{"formula": "PtNiCuAl₃ intermetallic", "sg": "P4mm", "xc": "r2SCAN meta-GGA", "remark": "without LO-TO splitting", "highest optical phonon frequency at Γ [1/cm]": 372}
{"formula": "Ga₃AlBAs₅", "sg": "R3m", "case": "using the Ga₃AlBP₅ cell parameters", "xc": "PET-MAD-S 1.6 (machine-learned potential)", "remark": "without LO-TO splitting", "highest optical phonon frequency at Γ [1/cm]": 688}
{"formula": "gold indium gallium selenide (Au₂InGaSe₄)", "sg": "I4̄", "xc": "DFT (PBEsol)", "remark": "without LO-TO splitting", "highest optical phonon frequency at Γ [1/cm]": 225}
{"formula": "Pb₂SeTe", "sg": "R3m", "xc": "PET-MAD-S 1.6 (machine-learned potential)", "remark": "without LO-TO splitting", "highest optical phonon frequency at Γ [1/cm]": 170}
{"formula": "Mg₂SeTe", "sg": "R3̄m", "xc": "SOGGA11", "remark": "without LO-TO splitting", "highest optical phonon frequency at Γ [1/cm]": 315}
{"formula": "cesium rubidium phosphide (CsRb₂P)", "sg": "Fm3̄m", "case": "using the CsRb₂As cell parameters", "xc": "r2SCAN meta-GGA", "remark": "without LO-TO splitting", "highest optical phonon frequency at Γ [1/cm]": 96}
{"formula": "cobalt silicide (Co₄Si)", "sg": "I4/m", "case": "uniaxial [001] strain of -0.5%", "xc": "MACE-MPA-0 (machine-learned potential)", "remark": "without LO-TO splitting", "highest optical phonon frequency at Γ [1/cm]": 268}
{"formula": "TaCr2", "sg": "Fd-3m", "case": "+2.25% biaxial strain in the (111) plane", "xc": "DFT (PBEsol)", "remark": "without LO-TO splitting", "highest optical phonon frequency at Γ [1/cm]": 404}
{"formula": "vanadium molybdenum carbide (V₄MoC₄)", "sg": "I4/m", "xc": "DFT (PBEsol)", "remark": "without LO-TO splitting", "highest optical phonon frequency at Γ [1/cm]": 741}
{"formula": "calcium cadmium zinc telluride (Ca₂CdZnTe₄)", "sg": "I4̄", "xc": "DFT (PBEsol)", "remark": "without LO-TO splitting", "highest optical phonon frequency at Γ [1/cm]": 188}
{"formula": "1T-niobium ditelluride", "xc": "vdW-DF-C09", "remark": "without LO-TO splitting", "highest optical phonon frequency at Γ [1/cm]": 258, "lab value": "NbTe2 (monoclinic distorted 1T, C2/m): highest zone-centre phonon 254.1 cm⁻¹ (Raman spectroscopy)"}
{"formula": "HfMnAu₄ intermetallic", "sg": "P4/mmm", "case": "at 8 gigapascals", "xc": "r2SCAN meta-GGA", "remark": "without LO-TO splitting", "highest optical phonon frequency at Γ [1/cm]": 197}
{"formula": "L12 CrNi₃", "sg": "Pm3̄m", "case": "uniaxial [001] strain of +2%", "xc": "SevenNet-l3i5 (machine-learned potential)", "remark": "without LO-TO splitting", "highest optical phonon frequency at Γ [1/cm]": 283}
{"formula": "barium hafnium nitride (BaHfN₂)", "sg": "P4/nmm", "xc": "DFT (PBEsol)", "remark": "without LO-TO splitting", "highest optical phonon frequency at Γ [1/cm]": 706}
{"formula": "gadolinium pyrosilicate", "sg": "C2/m", "xc": "rigid-ion Morse (force field)", "remark": "without LO-TO splitting", "highest optical phonon frequency at Γ [1/cm]": 977}
{"formula": "ruthenium palladium nickel silicide (RuPdNi₂Si₂)", "sg": "P4mm", "xc": "HSE06 hybrid DFT", "remark": "without LO-TO splitting", "highest optical phonon frequency at Γ [1/cm]": 430}
{"formula": "GaAlAs2", "sg": "Pmm2", "xc": "PET-OMAD-S (machine-learned potential)", "remark": "without LO-TO splitting", "highest optical phonon frequency at Γ [1/cm]": 359}
{"formula": "Ca₂AuGa₃ intermetallic", "sg": "Cm", "case": "-2.4% [001] uniaxial strain, lateral dimensions fixed", "xc": "r2SCAN meta-GGA", "remark": "without LO-TO splitting", "highest optical phonon frequency at Γ [1/cm]": 226}
{"formula": "LiGaSeS", "sg": "I2₁2₁2₁", "case": "under biaxial strain of +1.5% in the (001) plane", "xc": "optB88-vdW", "remark": "without LO-TO splitting", "highest optical phonon frequency at Γ [1/cm]": 364}
{"formula": "yttrium scandium aluminum nitride (YSc₂AlN₄)", "sg": "R3̄m", "case": "under biaxial strain of -1.6% in the (101̄0) plane", "xc": "r2SCAN meta-GGA", "remark": "without LO-TO splitting", "highest optical phonon frequency at Γ [1/cm]": 702}
{"formula": "LiGeSb", "sg": "P6₃mc", "xc": "r2SCAN meta-GGA", "remark": "without LO-TO splitting", "highest optical phonon frequency at Γ [1/cm]": 296}
{"formula": "magnesium mercury zinc sulfide (Mg₂HgZnS₄)", "sg": "P3m1", "xc": "DFT (PBEsol)", "remark": "without LO-TO splitting", "highest optical phonon frequency at Γ [1/cm]": 377}
{"formula": "Cs2GeCl5Br", "sg": "I4mm", "case": "-0.8% uniaxial strain along [110]", "xc": "HSE06 hybrid DFT", "remark": "without LO-TO splitting", "highest optical phonon frequency at Γ [1/cm]": 306}
{"formula": "calcium tin fluoride (CaSnF₆)", "sg": "P312", "xc": "r2SCAN meta-GGA", "remark": "without LO-TO splitting", "highest optical phonon frequency at Γ [1/cm]": 595}
{"formula": "L21 YAu₂In", "xc": "HISS", "remark": "without LO-TO splitting", "highest optical phonon frequency at Γ [1/cm]": 158}
{"formula": "In₄P₃Sb", "sg": "Amm2", "case": "under biaxial strain of -0.75% in the (100) plane", "xc": "SOGGA", "remark": "without LO-TO splitting", "highest optical phonon frequency at Γ [1/cm]": 313}
{"formula": "Re2S2SeTe", "sg": "P3m1", "xc": "rev-vdW-DF2", "remark": "without LO-TO splitting", "highest optical phonon frequency at Γ [1/cm]": 382}
{"formula": "NbPt₃ intermetallic", "sg": "P4/mmm", "xc": "HSE06 hybrid DFT", "remark": "without LO-TO splitting", "highest optical phonon frequency at Γ [1/cm]": 233}
{"formula": "hafnium tungsten vanadium carbide (HfW₂VC₄)", "sg": "P4/mmm", "xc": "PET-MAD-S 1.6 (machine-learned potential)", "remark": "without LO-TO splitting", "highest optical phonon frequency at Γ [1/cm]": 731}
{"formula": "V₃MoSi₂Ge₂", "sg": "Pmm2", "xc": "DFT (PBEsol)", "remark": "without LO-TO splitting", "highest optical phonon frequency at Γ [1/cm]": 409}
{"formula": "SrMgAg2Si2", "sg": "P-3m1", "xc": "DFT (PBEsol)", "remark": "without LO-TO splitting", "highest optical phonon frequency at Γ [1/cm]": 268}
{"formula": "Ge4RuP4", "sg": "P1", "case": "-3% biaxial strain in the (001) plane", "xc": "DFT (PBEsol)", "remark": "without LO-TO splitting", "highest optical phonon frequency at Γ [1/cm]": 436}